Calculated properties

1. ZnBe₃O₄ [#121]: r²SCAN+rVV10 bulk modulus 205 GPa
2. A15 PtNb₃ [#223]: GGA-PBEsol volume 16.8 Å³ per atom [expt.: volume = 16.96 Å³/atom (diffraction)]
3. CeRbOSe [#25]: r²SCAN volume 31.7 Å³ per atom
4. AgInSTe [C2], C2 order: MACE-MPA-0+D3(BJ) (machine-learned potential) transverse speed of sound in a polycrystal 1.329 km/s, elastic Debye temperature 146.5 K
5. Zr₂HfSiO₈ [#115]: GGA-PBEsol (remark: doubtful) hole mass (harmonic mean over directions) 1.365 m_e
6. Ba2Mn3As2O2 [I-4m2], -3% uniaxial strain along [110]: GGA-PBEsol (remark: doubtful) spin polarisation near the Fermi level -44.01 %
7. brannerite-type zinc metavanadate, uniaxial strain ε = -2.4% along [010]: DFT-LDA volume 10.4 Å³ per atom [expt.: unstrained ZnV2O6 (C2): volume = 11.07 Å³/atom (diffraction)]
8. Ni3Tl2S2 [R-3m], -1.5% biaxial strain in the (10-10) plane: GGA-PBEsol density of states within about 0.2 eV of the Fermi level 0.582 states/eV per atom, energy relative to the unstrained cell 2.728 meV/atom, mean in-plane stress, positive in tension -1.773 GPa
9. FeMn₂O₃ [#164]: GGA-PBE formation energy -1.12 eV per atom
10. InNb₄C₃ [#194], uniaxial strain ε = +1.6% along [0001]: SevenNet-l3i5 (machine-learned potential) volume 13.7 Å³ per atom
11. tetragonal silver gallium sulfide: r²SCAN calculated band gap 1.54 eV [expt.: band gap = 2.73 eV]
12. Zn₁₅Ni₈Lu₆ [#225]: GGA-PBE volume 15.9 Å³ per atom
13. scandium tantalate [#115], pressure: 4 GPa: PET-OMat-S (machine-learned potential) volume 10.6 Å³ per atom
14. tetragonal tungsten disilicide, ε_biax = -1% in the (001) plane: revTPSS density of states within about 0.2 eV of the Fermi level 0.088 states/eV per atom
15. SrMg [Pm-3m]: PET-MAD-S 1.6 (machine-learned potential) (remark: without LO-TO splitting) highest zone-center phonon frequency 167 cm⁻¹
16. cubic VSrO₃ [#221]: r²SCAN density of states within about 0.2 eV of the Fermi level 0.289 states/eV per atom, spin polarisation near the Fermi level 96.41 %, largest spin moment on one atom 1.019 μB
17. Al₃ScO₆ [#148]: DFT-LDA (remark: doubtful) hole mass (harmonic mean over directions) 1.620 m_e
18. CoCu₂SiTe₄ [#121]: PET-OMat-S (machine-learned potential) (remark: not the ground state; without LO-TO splitting) highest zone-center phonon frequency 309 cm⁻¹
19. MgAgAs-type PtTiGe: AM05 volume 17.4 Å³ per atom
20. Ta₂LiKO₆ [#25]: GW (G0W0@PBE) calculated smallest direct gap 3.669 eV
21. titanium monosilicide [#65]: r²SCAN+rVV10 density of states within about 0.2 eV of the Fermi level 0.508 states/eV per atom
22. CuNiTi [#107], uniaxial strain ε = +1% along [110]: DFT-LDA mean transverse strain -0.212 %
23. Ni₃LaBaO₇ [#8]: PBE+U net magnetic moment 0.00 μB per atom
24. TlPbBr3 [Pm-3m]: GGA-PBE (remark: without LO-TO splitting) highest zone-center phonon frequency 87 cm⁻¹